Simulation summary

We ran MACE-MPA-0 (machine-learned potential) on Ba2Al2O5 (No. 123) and found that its average volume per atom is 14 Å³ per atom.
When Rh2TiGe (No. 225) is calculated with DFT-HSE06, the average volume per atom is 14 Å³ per atom.
When Ba3Y2MoO9 (No. 164) is calculated with DFT-r2SCAN, the average volume per atom is 16 Å³ per atom.
We ran DFT-r2SCAN on Ga7N5P2 (No. 119) and found that its average volume per atom is 14 Å³ per atom.
When La4GeP2Se (No. 2) is calculated with PET-OMat-S (machine-learned potential), the average volume per atom is 29 Å³ per atom.
We ran DFT (LDA) on LaIrCoSi2 (No. 119) and found that its average volume per atom is 16 Å³ per atom.
When β-HgS (F-43m) (+3.6% uniaxial strain along [110]) is calculated with AM05, the average volume per atom is 26 Å³ per atom. When unstrained HgS (F-43m) is measured, the volume is 25.05 Å³/atom (diffraction).
When Nb4ZnC2As (No. 187) (biaxial ε_∥ = -0.75%, (0001) plane) is calculated with DFT-r2SCAN, the average volume per atom is 14 Å³ per atom.
When TaV2Ge2 (No. 127) is calculated with DFT-r2SCAN, the average volume per atom is 15 Å³ per atom.
We ran PET-OMat-S (machine-learned potential) on CaRuSi3 (Cmmm) and found that its average volume per atom is 18 Å³ per atom.
When TiMoS2Se2 (P3m1) (-1.5% uniaxial strain along [11-20]) is calculated with DFT (LDA), the average volume per atom is 19 Å³ per atom.
When In3GaNAs3 (No. 160) is calculated with DFT-r2SCAN, the average volume per atom is 24 Å³ per atom.
We ran vdW-DF-cx on Ti4MoIr3 (No. 139) and found that its average volume per atom is 15 Å³ per atom.
When Co3Ni3Ge2Si4 (No. 6) (at a pressure of 16 GPa) is calculated with PET-OMAD-S (machine-learned potential), the average volume per atom is 11 Å³ per atom.
When AgAuPbO2 (C2/c) is calculated with SCAN+rVV10, the average volume per atom is 17 Å³ per atom.
When ordered In0.625Ga0.375As (No. 12) is calculated with DFT (LDA), the average volume per atom is 21 Å³ per atom.